First-principles data

formula; space group; case; theory; remark; V/N [Å^3/atom]; observed
tetragonal Hf1 O4 Ti1; I-4m2; -2.4% biaxial strain parallel to (001); revPBE; -; 13.1; -
tetragonal Cr1 Mo1 O6; P4mm; -; PET-MAD-S 1.6 (machine-learned potential); -; 13.7; -
tetragonal In1 Nb1 O4; I41md; at 15 GPa; PBEsol; -; 11.5; In1 Nb1 O4 (P2/c) at ambient pressure: volume = 11.96 Å³/atom (diffraction)
trigonal Al10 Mo1 Nb1; P312; -; PET-OMat-S (machine-learned potential); -; 15.8; -
rocksalt PbS; -; -; LDA; -; 24.8; volume = 25.91 Å³/atom (150 K, diffraction)
trigonal As1 Ga3 N2; P3m1; -; PET-MAD-S 1.6 (machine-learned potential); -; 14.6; -
CdZn4S4Se; R3m; -1.2% uniaxial strain along [11-20]; Stillinger-Weber (force field); -; 21.3; -
orthorhombic Ba2 O9 Sr1 Ti3; Amm2; -0.5% biaxial strain parallel to (001); SevenNet-l3i5 (machine-learned potential); -; 13.0; -
orthorhombic Mo1 Si4 W1; Cmme; -; PBE; -; 13.7; -
monoclinic Mg1 O4 Zn3; Pm; -; PET-MAD-S 1.6 (machine-learned potential); -; 11.8; -
monoclinic As1 Ga5 P2 Sb2; Cm; ε_[001] = -4.5%, uniaxial; PBEsol; -; 23.1; -
delafossite PtCoO2; -; -; PBEsol; -; 10.1; -
hexagonal Mo1 P1; P-6m2; at 10 GPa; MACE-MPA-0 (machine-learned potential); -; 13.7; Mo1 P1 (P-6m2) at ambient pressure: volume = 14.35 Å³/atom (diffraction)
tetragonal Ca2 Nb3 O10 Rb1; P4/mmm; -; PBE; -; 14.8; volume = 13.88 Å³/atom (298 K, diffraction)
trigonal Ag2 Co1 Cu5; P3m1; ε_[1-100] = -1.5%, uniaxial; PET-OMat-S (machine-learned potential); -; 13.3; -
orthorhombic Mo1 O6 Re1; Imma; at 4.5 GPa; PET-OMAD-S (machine-learned potential); doubtful; 13.1; -